Calculated properties

Within DFT-PBEsol, Zr2WAl (P4/mmm) is found to have a volume of 19 Å³ per atom.

cubic UPtCu4 (No. 216) was studied in r²SCAN0 (remark: doubtful), where its calculated smallest direct gap equals 1.523 eV.

CaCu5-type LaNi5 (P6/mmm) was studied in DFT-PBEsol, where its net moment equals 0.2 μB per atom.

trigonal GeC (No. 156) (at 4 GPa) was studied in HISS, where its calculated band gap equals 3.2 eV.

tetragonal MgCuZn2O4 (No. 121) (at 6 GPa) was studied in BEEF-vdW, where its calculated band gap equals 0.0 eV.

orthorhombic ZnGa5 (No. 65) was studied in DFT (LDA), where its calculated band gap equals 0.0 eV.

Within DFT-PBEsol, trigonal In4Al2PAs5 (No. 156) is found to have a transverse speed of sound in a polycrystal of 2.481 km/s and an elastic Debye temperature of 278.6 K.

Sc3Cu2Si4 (C2/m) was studied in DFT-PBEsol, where its energy of formation equals -0.7 eV per atom.

Within DFT-r2SCAN, tetragonal Ba2CdIn7 (No. 115) (remark: doubtful) is found to have a density of states within about 0.2 eV of the Fermi level of 0.318 states/eV per atom.

monoclinic Fe2PdCo6 (No. 12) was studied in DFT-PBEsol, where its density of states within about 0.2 eV of the Fermi level equals 0.989 states/eV per atom, its spin polarisation near the Fermi level equals -66.33 % and its largest spin moment on one atom equals 2.648 μB.

Within optPBE-vdW, monoclinic Al3B5N6Sb2 (No. 6) is found to have a calculated band gap of 0.0 eV.

Within GLLB-SC, HfO2 (P42/nmc) (-1.6% uniaxial strain along [110]) (remark: doubtful) is found to have a hole mass (harmonic mean over directions) of 1.391 m_e.

Within DFT-r2SCAN, Rb2OsRuF12 (C2) (remark: doubtful: it includes the strain energy of another functional's geometry) is found to have an energy of formation of -2.1 eV per atom.

Within DFT (LDA), TaTiMoPd (P4mm) (+3% shear strain between [100] and [001]) is found to have a density of states within about 0.2 eV of the Fermi level of 0.771 states/eV per atom, a mean Fermi velocity of 3.513 10⁵ m/s, an energy relative to the unstrained cell of 2.855 meV/atom and a shear stress of 1.922 GPa.

monoclinic HfZrO4 (No. 6) was studied in DFT-PBEsol, where its elastic Debye temperature equals 500.9 K.

monoclinic Cd3Zn2Te4Se (No. 8) was studied in revM06, where its calculated smallest direct gap equals 2.882 eV.

hexagonal MoIr7 (No. 187) was studied in PET-OMat-S (machine-learned potential), where its lowest optical phonon at the zone centre (negative if imaginary) equals 80.75 cm⁻¹.

SrRuFeO6 (P-31m) was studied in DFT-HSE06 (remark: not the ground state), where its net moment equals 0.3 μB per atom.

Within DFT-PBEsol, Cd3SbI3 (Pm-3m) is found to have a volume of 31 Å³ per atom.

Within PET-MAD-S 1.6 (machine-learned potential), monoclinic TlNaCdS2 (No. 13) is found to have a volume of 31 Å³ per atom.

Within DFT-HSE06, monoclinic V2TaC2 (No. 15) is found to have a bulk modulus of 247 GPa.

MgHg3S4 (R3m) (on the lattice of MgCd3S4) was studied in GW (G0W0@r²SCAN), where its calculated band gap equals 0.8 eV.

cubic KVCl6 (No. 216) (+2% uniaxial strain along [111], other dimensions held) was studied in DFT-HSE06, where its calculated smallest direct gap equals 2.028 eV, its energy relative to the unstrained cell equals 0.143 meV/atom and its uniaxial stress, positive in tension equals 0.191 GPa.

Within DFT-HSE06, orthorhombic MnFeGe (No. 59) (at 4 GPa) (remark: doubtful) is found to have a volume of 15 Å³ per atom.

VSnS3Se (Ima2) (-2% biaxial strain in the (001) plane) was studied in PBEsol+DMFT, where its largest lasting moment of a d shell in the paramagnet equals 0.834 μB, its largest instantaneous moment of a d shell equals 1.912 μB and its mass enhancement of the quasiparticles equals 1.784.

monoclinic Hf2PtNiSi4 (No. 6) was studied in PET-OMat-S (machine-learned potential), where its volume equals 15 Å³ per atom.

Within PET-OMAD-S (machine-learned potential), tetragonal BaIn6Si2 (No. 123) is found to have an elastic constant C44 of 11.60 GPa, a Poisson's ratio (Hill average) of 0.411, a longitudinal speed of sound in a polycrystal of 2.891 km/s, a transverse speed of sound in a polycrystal of 1.122 km/s and an elastic Debye temperature of 129.0 K.

Within DFT-HSE06, rhombohedral Zr2IrCo (No. 166) is found to have a net moment of 0.0 μB per atom.

PtPd2In (P4/mmm) was studied in DFT-PBEsol (remark: without LO-TO splitting), where its top optical phonon equals 200 cm⁻¹.

Within PET-OMat-S (machine-learned potential), trigonal ScCu3P2 (No. 164) is found to have a volume of 14 Å³ per atom.

Within rVV10, triclinic C20H20AsF6O4S12 (No. 2) is found to have a volume of 12 Å³ per atom. As measured, it has a volume of 12.47 Å³/atom (293 K, diffraction).

orthorhombic LiGe6 (No. 63) was studied in DFT-PBEsol, where its volume equals 22 Å³ per atom.